Simulation summary

| formula | space group | case | functional | remark | result | lab value |
|---|---|---|---|---|---|---|
| L12 Co3Pt | - | at 10 GPa | GGA-PBEsol | - | lattice constant a 3.559 Å; density 13.70 g/cm³; mean distance to the nearest neighbour 2.517 Å; shortest distance from Pt to its first shell of neighbours 2.517 Å; longest distance from Pt to its first shell of neighbours 2.517 Å; change in volume -3.723 % | Co3Pt (Pm-3m) at ambient pressure: a = 3.664 Å |
| BaPb3 | R-3m, rhombohedral | -2% uniaxial strain parallel to [0001] | PBE+D3(BJ) | - | calculated band gap 0.0 eV | unstrained BaPb3 (R-3m): band gap = 0 eV (a metal, no gap) |
| tetragonal Ba122 | I4/mmm, tetragonal | - | MACE-MPA-0 (machine-learned potential) | - | volume 20 Å³/atom | volume = 20.43 Å³/atom (293 K, diffraction) |
| Cs6OCl4 | R-3c, rhombohedral | +2% uniaxial strain parallel to [0001] | LDA | - | mean electron effective mass 0.36 m_e | - |
| AlPN2 | Amm2 | on the lattice of AlBN2 | PBE+D3(BJ) | - | calculated band gap 0.0 eV | - |
| CdNi7O8 | Amm2, orthorhombic | - | PBE+U | - | volume 12 Å³/atom | - |
| RuPdSi4 | R-3m, rhombohedral | - | LDA | - | density of states within about 0.2 eV of the Fermi level 0.349 states/eV per atom | - |
| CdHg2ZnTe4 | Pmm2, orthorhombic | -1.2% uniaxial strain parallel to [001] | r²SCAN | - | volume 33 Å³/atom | - |
| tin disulfide | I4/m, tetragonal | +1.5% uniaxial strain parallel to [001] | GGA-PBE | - | calculated smallest direct gap 0.201 eV | unstrained SnS2 (CdI2 type (C6), P-3m1): smallest direct gap = 2.88 eV (direct transition, optical absorption) |
| ordered ZnSe0.5Te0.5 | P3m1, trigonal | - | PBEsol+D3 | - | hole mass (harmonic mean over directions) 0.222 m_e; shear modulus (Hill average) 25.28 GPa; Young's modulus (Hill average) 66.66 GPa; elastic constant C11 95.92 GPa; elastic constant C12 46.53 GPa | - |
| monoclinic sodium hydroxide | P21/m, monoclinic | +0.8% uniaxial strain parallel to [001] | GGA-PBE | - | lattice constant a 3.435 Å; lattice constant b 3.420 Å; lattice constant c 6.014 Å; density 1.962 g/cm³; mean distance to the nearest neighbour 1.427 Å; shortest distance from O to its first shell of neighbours 0.973 Å | unstrained NaOH (Cmcm): density = 2.03 g/cm³ |
| Sr2NbInO6 | Fm-3m, cubic | - | MACE-MPA-0 (machine-learned potential) | - | formation energy -2.7 eV/atom | - |
| ReMoO6 | P4mm | - | SevenNet-0 (machine-learned potential) | - | elastic constant C44 51.70 GPa; Poisson's ratio (Hill average) 0.283; longitudinal speed of sound in a polycrystal 6.758 km/s; transverse speed of sound in a polycrystal 3.718 km/s; elastic Debye temperature 509.7 K | - |
| In2GaAl3P6 | P-4m2, tetragonal | (110) plane strained biaxially by -1% | GGA-PBEsol | doubtful | mean electron effective mass 0.34 m_e | - |
| iron | Fm-3m, cubic | - | GGA-PBEsol | - | elastic constant C44 261.6 GPa; Poisson's ratio (Hill average) 0.238; longitudinal speed of sound in a polycrystal 7.655 km/s; transverse speed of sound in a polycrystal 4.487 km/s; elastic Debye temperature 689.8 K | Fe (Im-3m): longitudinal speed of sound = 5.96 km/s (bulk (plate) velocity), transverse speed of sound = 3220 m/s; Fe (α, Im-3m): Poisson's ratio = 0.28 (293 K), Debye temperature = 464 K |
| HfTi2IrSi4 | Pm, monoclinic | (001) plane strained biaxially by +1.5% | MACE-MPA-0 (machine-learned potential) | - | volume 15 Å³/atom | - |
| ordered Ga0.5Al0.5As | F-43m, cubic | - | GGA-PBEsol | - | energy relative to the R3m order 0.009 meV/atom | - |
| SnGe2Si3N8 | Pm | +2.4% biaxial strain in the (010) plane, other dimensions held | HSE06@PBE | - | calculated band gap 3.2 eV | - |
| hafnium germanate | P-4m2, tetragonal | - | PBEsol+U | doubtful | mean electronic relative permittivity 5.910; long-wavelength refractive index (mean over directions) 2.431 | - |
| wurtzite cadmium oxide | - | - | r²SCAN | - | volume 16 Å³/atom | CdO (Fm-3m): volume = 12.95 Å³/atom (diffraction) |
| SnBiSbTe4 | - | sheet, +1.5% biaxial strain in its plane | HSE06@PBE | doubtful: the step to a band edge, which was taken from another method's bands, may not hold here | ionization energy 5.2 eV | - |
| Cu2InGaO4 | P-6m2 | - | SevenNet-l3i5+D3(BJ) (machine-learned potential) | - | elastic constant C44 24.54 GPa | - |
| InAl3P4 | Pm | at 0.5 GPa | PET-MAD-S 1.6 (machine-learned potential) | - | volume 22 Å³/atom | - |
| ordered In0.75Al0.25N | Pm, monoclinic | +2% uniaxial deformation along [100], cell otherwise fixed | GFN1-xTB (tight binding) | - | energy relative to the unstrained cell 2.715 meV/atom; uniaxial stress, positive in tension 2.694 GPa | - |